DFT results

Formula	Symmetry	Case	Method	Remark	Result	experiment
CdSn4Se5 (cadmium tin selenide)	I4/mmm, tetragonal	-	PBEsol	-	density of states within about 0.2 eV of the Fermi level 0.084 states/eV per atom	-
PdTe5 (palladium telluride)	C2/m, monoclinic	-	rSCAN	-	density of states within about 0.2 eV of the Fermi level 0.146 states/eV per atom	-
Pt6GaGe (platinum gallium germanide)	I-42m, tetragonal	-	HSE06	-	density of states within about 0.2 eV of the Fermi level 0.411 states/eV per atom	-
Mg-Ta-Cu compound MgTaCu4	F-43m, cubic	+1.5% biaxial strain in the (001) plane	rSCAN	-	density of states within about 0.2 eV of the Fermi level 0.646 states/eV per atom	-
CdZnTe2	P4/mmm	-	LDA	-	density of states within about 0.2 eV of the Fermi level 0.476 states/eV per atom; mean Fermi velocity 5.801 10⁵ m/s	-
AuCu2GaS4 (gold copper gallium sulfide)	I-42m, tetragonal	+2% biaxial strain in the (001) plane	HSE06	-	density of states within about 0.2 eV of the Fermi level 0.470 states/eV per atom	-
Ni2B3	P63/mmc	-	MS-B86bl	-	density of states within about 0.2 eV of the Fermi level 0.397 states/eV per atom	-
LuFeGe2 (lutetium iron germanide)	Cmcm, orthorhombic	-	r²SCAN	-	density of states within about 0.2 eV of the Fermi level 0.763 states/eV per atom	-
Mo-Pd compound MoPd8	I4/mmm, tetragonal	-1.5% biaxial strain in the (001) plane	r²SCAN	doubtful: the average over energy may be far from the value at the Fermi level itself, and can even change the other way	density of states within about 0.2 eV of the Fermi level 0.769 states/eV per atom	-
CoNi3	I4/mmm	-	LDA	-	density of states within about 0.2 eV of the Fermi level 1.230 states/eV per atom; mean Fermi velocity 2.629 10⁵ m/s; spin polarisation near the Fermi level -72.76 %; largest spin moment on one atom 1.645 μB; magnetocrystalline anisotropy (positive for an easy axis) 0.028 meV/atom; magnetocrystalline anisotropy per volume (positive for an easy axis) 0.444 MJ/m³	CoNi3 (alloy, Fm-3m): ordered moment = 1.9 μB (for Co, neutron diffuse scattering)
Pt2CuAgGa4	Pm	on the lattice of Pt2AgAuGa4	vdW-DF2	-	density of states within about 0.2 eV of the Fermi level 0.304 states/eV per atom	-
Pt-Fe-Co compound PtFeCo6	Cmmm, orthorhombic	-	r²SCAN	-	density of states within about 0.2 eV of the Fermi level 0.770 states/eV per atom; spin polarisation near the Fermi level -66.50 %; shear modulus (Hill average) 81.02 GPa; Young's modulus (Hill average) 214.9 GPa; largest spin moment on one atom 3.087 μB; Poisson's ratio (Hill average) 0.326	-